Calculated properties

Pt4SiP (R-3m), on the lattice of Rh4SiP | DFT (r2SCAN) | near-Fermi-level density of states (DOS, window half-width ≈ 0.2 eV): 0.689 states/eV per atom | polarization-averaged intraband plasma energy: 6.254 eV | unscreened plasma energy in the basal plane: 6.291 eV | free-carrier plasma energy in the c direction: 6.179 eV | bulk resistivity × MFP, directional mean: 7.743 10⁻¹⁶ Ω m² | product of resistivity and electron mean free path in the ab plane: 7.667 10⁻¹⁶ Ω m²
IrIn2 (C2/m), +1.5% biaxial strain in the (001) plane | DFT (r2SCAN) | near-Fermi-level density of states (DOS, window half-width ≈ 0.2 eV): 0.442 states/eV per atom | strain energy: 3.272 meV per atom | ⟨σ_∥⟩ (tension positive): 1.582 GPa
tetragonal BaCaNi2Si2 (P4mm) | rev-vdW-DF2 | near-Fermi-level density of states (DOS, window half-width ≈ 0.2 eV): 0.754 states/eV per atom
hexagonal Eu2Cu2SiGe (P-6m2) | DFT (r2SCAN) | near-Fermi-level density of states (DOS, window half-width ≈ 0.2 eV): 1.758 states/eV per atom | spin polarization near the Fermi level: 74.09 % | shear modulus (VRH average): 37.42 GPa | Young's modulus (Voigt–Reuss–Hill average): 94.88 GPa | C11: 138.4 GPa | C12: 56.74 GPa
YTiSe (P4/nmm) | DFT (r2SCAN) | near-Fermi-level density of states (DOS, window half-width ≈ 0.2 eV): 0.399 states/eV per atom | spin polarization near the Fermi level: -40.00 % | maximum spin magnetic moment on a single atom: 0.747 Bohr magnetons
hexagonal Ni2Co3Pd (P-6m2), -1.5% (11-20) biaxial strain | LDA (VWN) | near-Fermi-level density of states (DOS, window half-width ≈ 0.2 eV): 1.102 states/eV per atom | spin polarization near the Fermi level: -70.21 % | maximum spin magnetic moment on a single atom: 1.771 Bohr magnetons
hexagonal Ir2Te (P6_3/mmc) | DFT (r2SCAN) | near-Fermi-level density of states (DOS, window half-width ≈ 0.2 eV): 0.850 states/eV per atom
Ti3Co2Ir3 (P-62m), -1.2% uniaxial strain along [0001] | optB88-vdW | near-Fermi-level density of states (DOS, window half-width ≈ 0.2 eV): 0.925 states/eV per atom
monoclinic MgAuGaSe3 (Cm) | TM | near-Fermi-level density of states (DOS, window half-width ≈ 0.2 eV): 0.037 states/eV per atom
C15 NaPt2 (Fd-3m) | vdW-DF3-opt1 (remark: doubtful) | near-Fermi-level density of states (DOS, window half-width ≈ 0.2 eV): 0.403 states/eV per atom
Sc3Au2Zn (P4/mmm) | hybrid DFT (HSE06) | near-Fermi-level density of states (DOS, window half-width ≈ 0.2 eV): 0.474 states/eV per atom | shear modulus (VRH average): 41.90 GPa | Young's modulus (Voigt–Reuss–Hill average): 109.4 GPa | C11: 136.4 GPa | C12: 82.71 GPa | C13: 78.86 GPa
hexagonal MgScZn (P-62m) | DFT (r2SCAN) | near-Fermi-level density of states (DOS, window half-width ≈ 0.2 eV): 0.595 states/eV per atom | shear modulus (VRH average): 40.14 GPa | Young's modulus (Voigt–Reuss–Hill average): 99.95 GPa | C11: 117.0 GPa | C12: 26.39 GPa | C13: 56.51 GPa
delafossite CoPdO2 (R-3m) | DFT (PBEsol) | near-Fermi-level density of states (DOS, window half-width ≈ 0.2 eV): 0.163 states/eV per atom | mean Fermi speed: 5.265 10⁵ m/s | polarization-averaged intraband plasma energy: 3.571 eV | unscreened plasma energy in the basal plane: 4.368 eV | bulk resistivity × MFP, directional mean: 22.57 10⁻¹⁶ Ω m² | product of resistivity and electron mean free path in the ab plane: 15.10 10⁻¹⁶ Ω m²; vs measured: plasma energy = 0.285 eV (along c, at room temperature, from a fit to reflectance spectra, on a single crystal), plasma energy = 4.09 eV (single crystal, in the basal plane, Drude fit to the optical conductivity)
FeCoNi (I4mm) | DFT (r2SCAN) | near-Fermi-level density of states (DOS, window half-width ≈ 0.2 eV): 0.723 states/eV per atom | mean Fermi speed: 3.484 10⁵ m/s | spin polarization near the Fermi level: -59.77 % | C11: 398.4 GPa | C12: 78.41 GPa | C13: 147.7 GPa
monoclinic CoPtAl5 (Cm), cell parameters taken from CoNiAl5 | SCAN | near-Fermi-level density of states (DOS, window half-width ≈ 0.2 eV): 0.323 states/eV per atom
L12 FePd3, +1.5% (110) biaxial strain | DFT (LDA) | near-Fermi-level density of states (DOS, window half-width ≈ 0.2 eV): 1.157 states/eV per atom | mean Fermi speed: 2.614 10⁵ m/s | spin polarization near the Fermi level: -54.94 % | maximum spin magnetic moment on a single atom: 3.132 Bohr magnetons | strain energy: 6.688 meV per atom | ⟨σ_∥⟩ (tension positive): 5.334 GPa; vs measured: unstrained FePd3 (Cu3Au (L1_2) type, ordered, Pm-3m): ordered moment = 3 μB (for Fe, extrapolated to 0 K, neutron diffraction and magnetization)
trigonal MgLaPt2Zn2 (P-3m1) | DFT (r2SCAN) | near-Fermi-level density of states (DOS, window half-width ≈ 0.2 eV): 0.346 states/eV per atom
rhombohedral BaIrF6 (R-3m) | DFT (PBEsol) | near-Fermi-level density of states (DOS, window half-width ≈ 0.2 eV): 0.930 states/eV per atom | spin polarization near the Fermi level: -97.99 % | maximum spin magnetic moment on a single atom: 0.550 Bohr magnetons
tetragonal MnZnSn (P4/nmm), cell parameters taken from MnZnGe | HISS | near-Fermi-level density of states (DOS, window half-width ≈ 0.2 eV): 0.272 states/eV per atom | spin polarization near the Fermi level: -29.85 % | maximum spin magnetic moment on a single atom: 4.176 Bohr magnetons
tetragonal Cu3SbTe4 (I-42m) | DFT (PBEsol) | near-Fermi-level density of states (DOS, window half-width ≈ 0.2 eV): 0.378 states/eV per atom | shear modulus (VRH average): 18.49 GPa | Young's modulus (Voigt–Reuss–Hill average): 50.12 GPa | C11: 75.21 GPa | C12: 50.00 GPa | C13: 48.72 GPa
tetragonal Pd2Au2Al (I4/mmm) | r2SCAN+SOC | near-Fermi-level density of states (DOS, window half-width ≈ 0.2 eV): 0.289 states/eV per atom
hexagonal Y3AuAl3Si2 (P-62m) | HSEsol | near-Fermi-level density of states (DOS, window half-width ≈ 0.2 eV): 0.412 states/eV per atom
Zn2Pb2Bi3As (C2) | DFT (PBEsol) | near-Fermi-level density of states (DOS, window half-width ≈ 0.2 eV): 0.189 states/eV per atom | shear modulus (VRH average): 13.55 GPa | Young's modulus (Voigt–Reuss–Hill average): 36.44 GPa | Hill-averaged Poisson ratio: 0.345 | longitudinal sound velocity v_l (polycrystalline): 2.692 km/s | transverse acoustic velocity v_T in polycrystalline form: 1.310 km/s
tetragonal Ta3Sc2Zn (P4/mmm) | DFT (r2SCAN) | near-Fermi-level density of states (DOS, window half-width ≈ 0.2 eV): 0.891 states/eV per atom
rocksalt ScSe (Fm-3m), +2% (001) biaxial strain | LAK | near-Fermi-level density of states (DOS, window half-width ≈ 0.2 eV): 0.669 states/eV per atom | mean Fermi speed: 6.115 10⁵ m/s | strain energy: 9.906 meV per atom | ⟨σ_∥⟩ (tension positive): 3.947 GPa
cubic ScPtPdIn (F-43m), biaxially strained by -3.6% in the (111) plane, cell otherwise fixed | hybrid DFT (HSE06) | near-Fermi-level density of states (DOS, window half-width ≈ 0.2 eV): 0.359 states/eV per atom | mean Fermi speed: 8.498 10⁵ m/s | strain energy: 52.96 meV per atom | ⟨σ_∥⟩ (tension positive): -14.87 GPa
tetragonal Hf2CO (P4/nmm) | hybrid DFT (HSE06) | near-Fermi-level density of states (DOS, window half-width ≈ 0.2 eV): 0.277 states/eV per atom
rhombohedral In3Al2N3P2 (R3m) | HISS | near-Fermi-level density of states (DOS, window half-width ≈ 0.2 eV): 0.037 states/eV per atom
orthorhombic SrCu2GaSn (Imm2), cell parameters taken from SrAg2GaSn | optB88-vdW | near-Fermi-level density of states (DOS, window half-width ≈ 0.2 eV): 0.538 states/eV per atom
tetragonal LiFe2SiP (I4mm) | r2SCAN+rVV10 | near-Fermi-level density of states (DOS, window half-width ≈ 0.2 eV): 0.491 states/eV per atom
tetragonal Mg2NbPd3 (P4/mmm), biaxially strained by +2% in the (100) plane, cell otherwise fixed | vdW-DF | near-Fermi-level density of states (DOS, window half-width ≈ 0.2 eV): 0.469 states/eV per atom | ⟨σ_∥⟩ (tension positive): 4.483 GPa
rhombohedral BaBiO3, -1.6% [0001] uniaxial strain | rMS-RPBEl | near-Fermi-level density of states (DOS, window half-width ≈ 0.2 eV): 0.076 states/eV per atom | strain energy: 1.830 meV per atom | uniaxial stress σ (positive in tension): -1.959 GPa